Simulation summary

## La2GaAl2As (Imm2), neutral As-on-Ga antisite, 30-atom cell
r2SCAN results
DOS near EF (about ±0.4 eV): 0.351 states/eV per atom

## RuPd2NiSi8 (#8)
PBE results
DOS near EF (about ±0.4 eV): 0.278 states/eV per atom

## CaF2-type CoSi2, neutral antisite Si on the Co sublattice (Si_Co), cell size N_atoms = 24
PBEsol results
DOS near EF (about ±0.4 eV): 0.251 states/eV per atom

## TiFe6Ge6 (#191)
r2SCAN results
DOS near EF (about ±0.4 eV): 0.474 states/eV per atom
spin polarisation near the Fermi level: -16.03 %
largest atomic spin magnetic moment: 2.442 μ_B
measured: ordered moment = 1.68 μB (for Fe, 2 K, powder neutron diffraction)

## Sc3TiN4 (#221)
PBE results
DOS near EF (about ±0.4 eV): 0.174 states/eV per atom

## Ge2Si4C (Cm), Co substituting for Si (site 1 of 8), 1 in 16
LDA results
DOS near EF (about ±0.4 eV): 0.156 states/eV per atom

## HfSnS4, two-dimensional crystal
PBEsol results
DOS near EF (about ±0.4 eV): 0.081 states/eV per atom

## B2 RuGa, neutral Ru-site vacancy (V_Ru), cell size N_atoms = 32
PBE results
DOS near EF (about ±0.4 eV): 0.786 states/eV per atom

## Si5C3Ge2 (#8)
PBEsol results
DOS near EF (about ±0.4 eV): 0.156 states/eV per atom

## Li2Ga (#63), Hg dopant on a Ga site (Hg_Ga), 1/12 substitution
r2SCAN results
DOS near EF (about ±0.4 eV): 0.246 states/eV per atom

## Ni3Cu3Al2 (#115), neutral Al-site vacancy (V_Al), cell size N_atoms = 32
PBEsol results
DOS near EF (about ±0.4 eV): 0.412 states/eV per atom

## Zr8CN7 (#225)
WC results
DOS near EF (about ±0.4 eV): 0.318 states/eV per atom